Calculated properties

We ran DFT-PBEsol on In<sub>4</sub>S<sub>5</sub>Se (C2) (biaxial ε<sub>∥</sub> = +2.4%, (010) plane) (remark: doubtful: the gap is so narrow that the bands may be crossed or inverted) and found that its calculated smallest direct gap is 0.204 eV.
We ran PBE0 on cesium titanium(IV) chloride (Fm-3m) and found that its calculated smallest direct gap is 4.412 eV.
When GaB<sub>5</sub>N<sub>3</sub>P<sub>3</sub> (P-6m2) (under 1 GPa pressure) is calculated with HSE06@PBE, the calculated smallest direct gap is 0.941 eV.
We ran AM05 on Zn<sub>2</sub>HfSnO<sub>6</sub> (R3) (+3% shear deformation between [0001] and [11-20]) and found that its calculated smallest direct gap is 2.512 eV.
We ran rVV10 on tungsten disulphide (P6<sub>3</sub>/mmc) (at the lattice parameters of WSe<sub>2</sub>) and found that its calculated smallest direct gap is 1.297 eV. In experiments on WS2 (P63/mmc), the smallest direct gap is 1.97 eV (roughly, as the A exciton's energy, at an unstated temperature, by spectroscopic ellipsometry, on exfoliated multilayer flakes).
When WMoSe<sub>4</sub> (P-6m2) is calculated with TASK, the calculated smallest direct gap is 1.489 eV. When WMoSe4 (alloy, P63/mmc) is measured, the smallest direct gap is 1.6 eV (80 K, reflectance).
We ran PBE0 on Pb2ZrTiO6 (P4/mmm) and found that its calculated smallest direct gap is 4.058 eV.
When calcium dichloride (R-3m) is calculated with vdW-DF-C09, the calculated smallest direct gap is 5.520 eV. Measurements on CaCl2 (Pnnm) find a band gap of 10.5 eV (single crystal, XPS and quantum yield).